DFT results

| Compound | Symmetry | System | Functional | Remark | Result | lab value |
|---|---|---|---|---|---|---|
| 8H-SiC | - | - | r2SCAN+D3(BJ) | - | mean atomic volume 10.2 Å³ per atom | volume 10.34 Å³/atom (8-layer polytype, diffraction) |
| tetragonal ZrHfO4 | P-4m2 | on the lattice of HfTiO4 | PBEsol+U | - | computed min. direct gap 4.459 eV | - |
| monoclinic Sn2GeSi3N8 | Pm | +1.5% biaxial strain in the (001) plane | GGA-PBEsol | - | length of lattice vector a 8.037 angstrom; lattice parameter b 3.142 angstrom; c 7.960 angstrom; density ρ 4.733 g cm⁻³; average nearest-neighbor distance 1.805 angstrom; shortest Ge–X distance (X in the first shell) 1.811 angstrom | - |
| cubic SnO2 | Pa-3 | at 8 GPa | PET-OMAD-S (machine-learned potential) | - | mean atomic volume 10.7 Å³ per atom | SnO2 (P42/mnm) at ambient pressure: volume 11.92 Å³/atom (diffraction) |
| monoclinic MoWSi4 | P2 | -1.5% biaxial strain in the (001) plane | GGA-PBEsol | - | energy difference ΔE with respect to the unstrained lattice 9.063 meV per atom; mean in-plane stress σ_∥ (positive = tensile) -7.269 GPa | - |
| tetragonal FeLi2Te2 | P-4m2 | spins alternating (001) planes | GGA-PBE | - | total magnetic moment per atom 0.00 μB/atom | - |
| AuCu3-type In3Sc | - | - | SevenNet-0 (machine-learned potential) | - | formation enthalpy -0.33 eV per atom | - |
| rhombohedral CdI2 | R-3m | - | r2SCAN+rVV10 | - | mean atomic volume 36.1 Å³ per atom | CdI2 (P3m1): volume 35.45 Å³/atom (diffraction) |
| tetragonal ZrO2 | - | -2.25% uniaxial strain along [110] | GGA-PBEsol | - | average transverse strain 0.525 % | - |
| orthorhombic SnGaCu6 | Pmm2 | - | LDA (VWN) | - | average DOS within approximately ±0.2 eV of the Fermi level 0.281 states/eV per atom | - |
| AlB4N4P | R3m | +1.5% biaxial strain in the (0001) plane | LDA | - | computed bandgap 0.00 eV | - |
| trigonal GaAgO2 | P3m1 | - | PBE+D3 | doubtful: it includes the strain energy of another functional's geometry | formation enthalpy -0.98 eV per atom | - |
| ceria (CeO2) | Fm-3m | +1% uniaxial strain along [110] | HSE | - | computed bandgap 3.41 eV | unstrained CeO2 (Fm-3m): band gap 3.19 eV |
| Sn4SeSTe2 | P2/m | - | MACE-MPA-0 (machine-learned potential) | - | lowest optical phonon frequency at Γ (imaginary shown as negative) -50.14 cm^-1 | - |
| monoclinic ZnGeN2 | P21/c | - | HSE06@PBE | - | computed bandgap 3.01 eV | ZnGeN2 (Pna21): band gap 3.2 eV (powder, diffuse reflectance at room temperature) |
| trigonal K2GeF6 | - | +0.5% uniaxial strain along [0001] | HSE06@PBE | - | computed min. direct gap 8.474 eV | - |
| cubic Cd3ZnO4 | P-43m | +1% biaxial strain in the (111) plane | GGA-PBE | - | energy difference ΔE with respect to the unstrained lattice 1.281 meV per atom | - |
| cubic TiNaRbF6 | F-43m | - | GGA-PBE | - | bulk modulus B 30 GPa | - |
| tetragonal WCeSr2S6 | P4/mmm | at 2 GPa | GGA-PBE | doubtful | average DOS within approximately ±0.2 eV of the Fermi level 0.448 states/eV per atom; maximum spin magnetic moment on a single atom 0.166 μB | - |
| monoclinic ReSnS4 | P2/m | at 6 GPa | r2SCAN+rVV10 | - | length of lattice vector a 5.149 angstrom; lattice parameter b 3.319 angstrom; c 6.404 angstrom; density ρ 6.583 g cm⁻³; average nearest-neighbor distance 2.397 angstrom; shortest Sn–X distance (X in the first shell) 2.557 angstrom | - |
| tetragonal Sr2H2ClBr | P4mm | +1.6% uniaxial strain along [100] | PET-MAD-S 1.6+D3(BJ) (machine-learned potential) | - | energy difference ΔE with respect to the unstrained lattice 0.884 meV per atom; uniaxial stress (tension positive) 0.884 GPa | - |
| rhombohedral GaCo4Ge3 | R3 | - | LDA | - | average DOS within approximately ±0.2 eV of the Fermi level 0.870 states/eV per atom; degree of spin polarisation around E_F -23.65 %; maximum spin magnetic moment on a single atom 0.170 μB | - |
| ZnSnAs2 | P-4m2 | on the lattice of ZnSnP2 | LDA | doubtful: the gap is so narrow that the bands may be crossed or inverted | computed bandgap 0.14 eV | unstrained ZnSnAs2 (I-42d): band gap 0.67 eV |
| Mg2Zn3O5 | R3m | - | rigid-ion Morse (force field) | - | lowest optical phonon frequency at Γ (imaginary shown as negative) 54.04 cm^-1 | - |
| tetragonal AgSrSF | P4/nmm | - | r²SCAN | - | CBM effective mass 0.38 m_e | - |
| BeCd2MgSe4 | Pmm2 | - | LDA | - | harmonic average of the effective mass of holes over crystal directions 0.271 m_e | - |
| CsSrCl3 | Cm | -1.5% uniaxial strain along [100] | r²SCAN | - | computed bandgap 5.74 eV | - |
| hexagonal OsTiP | P-62m | -1% biaxial strain in the (10-10) plane | r²SCAN | doubtful: the average over energy may be far from the value at the Fermi level itself, and can even change the other way | average DOS within approximately ±0.2 eV of the Fermi level 0.663 states/eV per atom | - |
| trigonal Zn2SrSb2 | P-3m1 | - | PBE+D3(BJ) | - | average DOS within approximately ±0.2 eV of the Fermi level 0.040 states/eV per atom | - |
| PdSn | Pnma | +2% biaxial strain in the (100) plane, other dimensions held | r²SCAN | - | average nearest-neighbor distance 2.690 angstrom; shortest Pd–X distance (X in the first shell) 2.690 angstrom; d_max from Pd to its first coordination shell 3.274 angstrom | - |
| KLi2AuO2 | Ama2 | - | r²SCAN | doubtful: it includes the strain energy of another functional's geometry | energy difference ΔE with respect to the I4mm ordered configuration 182.2 meV per atom | - |
| B2 RuV | - | - | PET-OMat-S (machine-learned potential) | - | bulk modulus B 227 GPa | - |